First-principles data

| compound | space group | functional | remark | result | experiment |
|---|---|---|---|---|---|
| tetragonal sodium lithium iron oxide (NaLiFe₂O₄) | I-4 | r2SCAN+U | - | lattice mismatch strain with Ni(001) for the best simple match that retains symmetry 2.9 % | - |
| SrMn2As2 | P-3m1 | r2SCAN | - | volume per atom 23 A^3/atom | - |
| rocksalt MnO | Fm-3m | r2SCAN+U | - | ρ_calc 5.38 g/cc; energy relative to competing phases -104 meV per atom | density = 5.44 g/cm³ (manganosite) |
| cubic AlBO₃ | P2₁3 | HSE06 | - | theoretical smallest direct gap 7.50 eV | - |
| rhombohedral CaZnC₂O₆ | R-3 | HSE06 | - | theoretical smallest direct gap 7.12 eV | - |
| trigonal thorium cobalt bromide (Th₂Co₁₅Br₂) | P-3 | r2SCAN | the magnetic order is undecided | net magnetic moment μ 1.4 μB/atom | - |
| tetragonal manganese ruthenium thallium telluride (Mn₂RuTlTe) | P4/nmm | r2SCAN | - | maximum local magnetic moment 3.69 μ_B; magnetisation μ0M 0.00 T; absolute spin polarisation at the Fermi level 0.0 %; energy advantage of parallel spin alignment over the best alternative arrangement -235 meV per magnetic atom | - |
| tetragonal Mn₂Y₂O₃Se₂ | I4/mmm | r2SCAN | - | net magnetic moment μ 0.0 μB/atom | - |
| tetragonal iron scandium fluoride (Fe₂Sc₃F₁₅) | P4/mmm | r2SCAN+U | - | net magnetic moment μ 0.0 μB/atom | - |
| PbFCl-type HoSF | - | r2SCAN | - | volume per atom 16 A^3/atom | volume = 16.11 Å³/atom (diffraction) |
| tetragonal manganese iron platinum nitride (MnFe₆PtN₂) | P4/mmm | r2SCAN | - | ρ_calc 9.00 g/cc; atomization energy per atom 4.86 eV/atom; total DOS at the Fermi energy 0.549 per eV per atom | - |
| hexagonal cerium nickel phosphide (CeNiP) | P6₃/mmc | PBEsol | - | log₁₀(TK/K) 3.5; P(4f⁰) for Ce (Kondo model) 38 %; mean 4f hybridization function Δ(E) between EF − 3 eV and EF 145 meV | - |